With PET-OMat-S (machine-learned potential), we obtain for orthorhombic CsPbBr3 (caesium lead bromide) [Cmcm] (-2% uniaxial strain along [100]) a mean atomic volume of 40 Å³ per atom. Experimentally, unstrained CsPbBr3 (Pnma) has a volume of 39.66 Å³/atom (293 K, diffraction).
With EAM (force field), we obtain for hexagonal MoPd7 [P-6m2] a mean atomic volume of 15 Å³ per atom.
Calculations on tetragonal Au4Cu3 [I4/mmm] with optPBE-vdW yield a mean atomic volume of 16 Å³ per atom.
With r²SCAN, we obtain for tetragonal Ba5CuZn4 [P4/mmm] a mean atomic volume of 33 Å³ per atom.
With MACE-MPA-0 (machine-learned potential), we obtain for Co3Ru2 [P4/mmm] a mean atomic volume of 12 Å³ per atom.
With PBEsol, we obtain for trigonal Au2BiIn2 [P3m1] a mean atomic volume of 25 Å³ per atom.
With PBEsol, we obtain for LaCoSiP [P4/nmm] a mean atomic volume of 18 Å³ per atom.
Calculations on tetragonal Sr2IrO4 (distrontium iridium tetroxide) [P4/mmm] with MACE-MPA-0 (machine-learned potential) yield a mean atomic volume of 17 Å³ per atom. When Sr2IrO4 (I41/acd) is measured, the volume is 13.89 Å³/atom (diffraction).
With r²SCAN, we obtain for monoclinic AsBaHfO8P [Cm] (+2.4% biaxial strain in the (100) plane) a mean atomic volume of 16 Å³ per atom.
Calculations on monoclinic C5FeO5 [C2/c] with r²SCAN+rVV10 yield a mean atomic volume of 15 Å³ per atom. As measured, it has a volume of 16.01 Å³/atom (diffraction).
With PBEsol, we obtain for orthorhombic Ni4PtZn [Cmmm] (spins alternating (001) planes) a mean atomic volume of 12 Å³ per atom.
Calculations on hexagonal MgNSc2 [P63/mmc] with SevenNet-0 (machine-learned potential) yield a mean atomic volume of 18 Å³ per atom.
Calculations on monoclinic Cd4SeSn3Te6 [C2/m] with PET-OMat-S (machine-learned potential) yield a mean atomic volume of 30 Å³ per atom.
Calculations on Sn2SeSO10 [C2] with PBEsol yield a mean atomic volume of 14 Å³ per atom.
With SevenNet-0 (machine-learned potential), we obtain for rhombohedral Nb8TaZr3 [R3m] a mean atomic volume of 20 Å³ per atom.
Calculations on orthorhombic B4Cr2InNb [Pmmm] with HSE06 yield a mean atomic volume of 10 Å³ per atom.
Calculations on monoclinic La2SiO5 (lanthanum monosilicate) [C2/c] (+3% biaxial strain in the (001) plane) with r²SCAN+SOC yield a mean atomic volume of 17 Å³ per atom.
With PBEsol, we obtain for Cs3K3As2 [R-3m] a mean atomic volume of 49 Å³ per atom.
With r²SCAN, we obtain for YAl2Ga6 [P6/mmm] a mean atomic volume of 18 Å³ per atom.
Calculations on trigonal Al3Ni2Ru4Ti3 [P3m1] with r²SCAN yield a mean atomic volume of 13 Å³ per atom.
With HSE06, we obtain for rhombohedral Cd5Mg2Te7 [R3m] a mean atomic volume of 35 Å³ per atom.
Calculations on hexagonal Ag3Pt2Y3 [P-62m] with BEEF-vdW yield a mean atomic volume of 23 Å³ per atom.
With LDA, we obtain for Ti2MnIn [P4/mmm] a mean atomic volume of 15 Å³ per atom.
With PET-OMat-S (machine-learned potential), we obtain for PdAu2Fe4 [Cmmm] a mean atomic volume of 15 Å³ per atom.
With PET-MAD-S 1.6 (machine-learned potential), we obtain for trigonal Ag2GaIn6 [P-3m1] a mean atomic volume of 24 Å³ per atom.
With HSE06, we obtain for monoclinic Au2Se2SiTe2Zn [C2] a mean atomic volume of 27 Å³ per atom.
Calculations on rhombohedral Cl3InK [R-3] with SevenNet-l3i5 (machine-learned potential) yield a mean atomic volume of 33 Å³ per atom.
With r²SCAN, we obtain for orthorhombic In3LaMgPt [Pmma] a mean atomic volume of 23 Å³ per atom.
With PBEsol, we obtain for rhombohedral NiPd2Sn4 [R-3m] (+4.5% uniaxial strain along [1-100]) a mean atomic volume of 20 Å³ per atom.
With optPBE-vdW, we obtain for tetragonal AlCd3Pd4 [I4/mmm] a mean atomic volume of 17 Å³ per atom.
Calculations on CsCl-type GaRu (-0.75% biaxial strain in the (001) plane) with optB88-vdW yield a mean atomic volume of 14 Å³ per atom. In the lab, unstrained GaRu (Pm-3m) shows a volume of 13.64 Å³/atom (diffraction).
With PBEsol, we obtain for MoCo3Si4 [R3] (+1% biaxial strain in the (0001) plane) a mean atomic volume of 12 Å³ per atom.